Calculations on HoNi4B (holmium nickel boride) [P6/mmm] with DFT (PBE) yield a volume of 12.3 Å³ per atom. In the lab, it shows a volume of 12.37 Å³/atom (300 K, diffraction). With PET-OMAD-S (machine-learned potential), we obtain for SnGeS2 [P4/mmm] a volume of 21.4 Å³ per atom. Calculations on In2GaAlO6 (indium gallium aluminum oxide) [P-6m2] ([0001] axis strained uniaxially by +2.25%) with SevenNet-0+D3(BJ) (machine-learned potential) yield a volume of 11.5 Å³ per atom. Calculations on Y2InN3 (yttrium indium nitride) [Immm] with PET-OMAD-S (machine-learned potential) yield a volume of 13.7 Å³ per atom. Calculations on Sb2POBr [P4/nmm] with DFT (PBEsol) yield a volume of 21.7 Å³ per atom. With DFT (PBE), we obtain for the Co-In-Ga compound Co3In4Ga3 [Im-3m] a volume of 18.2 Å³ per atom. With DFT (PBEsol), we obtain for ZnTe (zinc telluride) a volume of 27.9 Å³ per atom. In experiments on it, the volume is 28.22 Å³/atom (diffraction). With DFT (PBEsol), we obtain for the Fe-Co-Ni compound Fe2Co3Ni3 [P4mm] ([110] axis strained uniaxially by -1.5%) a volume of 10.5 Å³ per atom. Calculations on Zn2GeSiN4 [Pc] (+1.5% (010) biaxial strain) with DFT (PBEsol) yield a volume of 11.0 Å³ per atom. Calculations on defect chalcopyrite CdIn2Te4 ([001] axis strained uniaxially by -0.8%) with DFT (PBEsol) yield a volume of 34.4 Å³ per atom. Experimentally, unstrained CdIn2Te4 (I-4) has a volume of 34.10 Å³/atom (diffraction). With optB88-vdW, we obtain for hexagonal CsMgCl3 [P6_3/mmc] (-3% (0001) biaxial strain) a volume of 26.0 Å³ per atom. Calculations on PbRu3O8 (lead ruthenium oxide) [C2/m] ([001] axis strained uniaxially by -1%) with MACE-MPA-0 (machine-learned potential) yield a volume of 11.9 Å³ per atom. Calculations on SrCaSn2O6 [P4/mmm] with DFT (PBEsol) yield a volume of 13.2 Å³ per atom. With DFT (PBEsol), we obtain for Mo2O3S3 [C2/m] a volume of 18.6 Å³ per atom. With r2SCAN meta-GGA, we obtain for BaHfS3 [P3m1] a volume of 25.3 Å³ per atom. With DFT (PBE), we obtain for CuBiOTe [P4/nmm] ([001] axis strained uniaxially by -3%) a volume of 19.8 Å³ per atom. With BKS (force field), we obtain for SiO2 [C2] a volume of 17.6 Å³ per atom. When SiO2 (P3221) is measured, the volume is 12.55 Å³/atom (diffraction). Calculations on CoNiSi (cobalt nickel silicide) [F-43m] with DFT (PBE) yield a volume of 12.9 Å³ per atom. With MACE-MPA-0 (machine-learned potential), we obtain for ScY2AlO6 (scandium yttrium aluminum oxide) [Cm] a volume of 14.2 Å³ per atom. Calculations on VMoH [Cm] with PET-OMat-S (machine-learned potential) yield a volume of 10.6 Å³ per atom. With PET-OMat-S (machine-learned potential), we obtain for the Co-Al compound Co2Al3 [R-3m] a volume of 13.1 Å³ per atom. Calculations on K2SnGeO4 [C2] with DFT (PBEsol) yield a volume of 16.9 Å³ per atom. Calculations on WS3 (tungsten sulfide) [Pm-3m] with r2SCAN meta-GGA yield a volume of 25.3 Å³ per atom. With DFT (PBEsol), we obtain for HgZn3S3Te [Cm] a volume of 22.6 Å³ per atom. With RPBE, we obtain for Cs2TaNbO6 [P4/mmm] a volume of 14.5 Å³ per atom. Calculations on SmS [Fm-3m] (-1% uniaxial strain along [110]) with DFT (PBEsol) yield a volume of 22.9 Å³ per atom. Experimentally, unstrained SmS (Fm-3m) has a volume of 23.15 Å³/atom (diffraction). With PBE+D3(BJ), we obtain for SiPCl [P1] ([001] axis strained uniaxially by +0.8%) (remark: doubtful: it relaxed to a cell whose proportions differ from the given one's by over 8%) a volume of 25.6 Å³ per atom. Calculations on HfZrNb2O8 [C222] with DFT (PBE) yield a volume of 13.9 Å³ per atom. With r2SCAN meta-GGA, we obtain for TaNb3C4 (tantalum niobium carbide) [Pm-3m] a volume of 11.4 Å³ per atom. Calculations on Hf2ZrTiN4 (hafnium zirconium titanium nitride) [P2/m] (+1% (100) biaxial strain) with DFT (PBEsol) yield a volume of 11.2 Å³ per atom. With r2SCAN meta-GGA, we obtain for Heusler MnCo2Si a volume of 11.0 Å³ per atom. Measurements on it find a volume of 11.09 Å³/atom (diffraction). Calculations on LiTiO2 (lithium titanium oxide) [R3m] with DFT (PBEsol) yield a volume of 9.1 Å³ per atom.